Calculated properties

Within r2SCAN, C3N2NbTi4 (C2/m) is found to have an energy of formation of -1.3 eV/atom.
ScIrAl (Cmcm) was studied in r2SCAN, where its energy of formation equals -1.0 eV/atom.
CuS2Tb (P21/c) was studied in HSE06, where its lattice thermal conductivity along a at 300 K by the Boltzmann equation in HSE06 equals 1.70 W/(m K), its lattice thermal conductivity along b at 300 K by the Boltzmann equation in HSE06 equals 2.15 W/(m K), its lattice thermal conductivity along c at 300 K by the Boltzmann equation in HSE06 equals 1.95 W/(m K), its free path beyond which half of the heat is carried at 300 K by the Boltzmann equation in HSE06 equals 35.9 nm, its mean lattice thermal conductivity with one isotope of each element at 300 K by the Boltzmann equation in HSE06 equals 1.94 W/(m K) and its share of the heat-carrying phonons' scattering that is by four-phonon collisions at 300 K by the Boltzmann equation in HSE06 equals 16.0 %.
Within r2SCAN+rVV10, TlZr3 (Pm-3m) is found to have a bulk modulus of 104 GPa.
Within r2SCAN, gold (P4132) is found to have a volume of 18 Å³/atom. In the lab, Au (Fm-3m) shows a volume of 16.96 Å³/atom (diffraction).
Within HSE06, PtAs2 (Pa-3) is found to have a calculated least direct gap of 1.49 eV, a density of 10.71 g/cm³ and an energy above competing phases of -363 meV/atom. In experiments on it, the density is 10.5 g/cm³ (sperrylite).
Ti2CH2 (P3m1) was studied in optB86b-vdW, where its net moment equals 0.0 μB/atom.
The (021) surface of NO2F (Cmcm) was studied in r2SCAN+rVV10, where its surface energy equals 0.1 J/m2.
lanthanum pyrosilicate (Pnma) was studied in HSE06, where its calculated band gap equals 6.8 eV.
Within r2SCAN, AlBa4O8V (Pc) is found to have an energy of formation of -3.1 eV/atom.
Within HSE06, thallium bismuth ditelluride (P63/mmc) (remark: without spin-orbit coupling) is found to have a calculated band gap of 0.9 eV.
Within r2SCAN, Al2H2N9Ti6 (P-3m1) is found to have an energy above competing phases of 44 meV/atom.
Be4Ge4Hf3Lu (Fmm2) was studied in r2SCAN, where its calculated band gap equals 0.0 eV.
As4O9Pb3 (R3m) was studied in HSE06, where its net moment equals 0.0 μB/atom.
B3LuO6 (P63/mmc) was studied in HSE06, where its calculated least direct gap equals 5.93 eV, its calculated band gap with spin-orbit coupling equals 5.93 eV and its density equals 3.32 g/cm³.
Sc3CoC4 (Immm) was studied in PBEsol, where its shear modulus equals 132 GPa and its Young's modulus equals 324 GPa.
rutile germanium oxide (temperature: 300) was studied in Boltzmann equation in the hybrid HSE06, where its mean lattice thermal conductivity at 300 K by the Boltzmann equation in HSE06 equals 46.40 W/(m K), its lattice thermal conductivity in its worst direction at 300 K by the Boltzmann equation in HSE06 equals 38.25 W/(m K), its ratio of the best direction's lattice thermal conductivity to the worst's at 300 K by the Boltzmann equation in HSE06 equals 1.64, its mean width of the phonons, as a share of their frequency, at 300 K by the Boltzmann equation in HSE06 equals 0.90 % and its share of the lattice thermal conductivity that is tunnelling between modes at 300 K by the Boltzmann equation in HSE06 equals 1.00 %. In experiments on GeO2 (P42/mnm), the thermal conductivity is 52.9 W/(m K) (film, 1100 nm, along c, 300 K, time-domain thermoreflectance).
Within r2SCAN's bands fitted to HSE06's (with spin-orbit coupling), Rh5S8Tl (P-1) (temperature: 600, bands: hse06, carriers: holes, doping: 19) is found to have a band gap of the bands used, in HSE06 with spin-orbit coupling of 1.22 eV.
IrLiO6Sm2 (P21/c) was studied in r2SCAN, where its energy of formation equals -2.6 eV/atom.
Within r2SCAN+rVV10, the (0001) surface of WB2S4 (P-3m1) is found to have an ionization energy of 5.4 eV.
Within r2SCAN, AsLaSe (Pnma) is found to have a density of 6.27 g/cm³, an energy above competing phases of 15 meV/atom, a cohesive energy of 4.89 eV/atom and a states at Fermi level of 0.00 per eV per atom.
The (010) surface of TaPo2Te3 (Cmcm) was studied in r2SCAN+rVV10, where its surface energy equals 0.2 J/m2.
AlGaNa4O10Ta2(110) (Cc) was studied in r2SCAN, where its surface energy equals 1.0 J/m2.
Within r2SCAN+rVV10, OsPTe (P21/c) is found to have a shear modulus of 116 GPa and a Young's modulus of 283 GPa.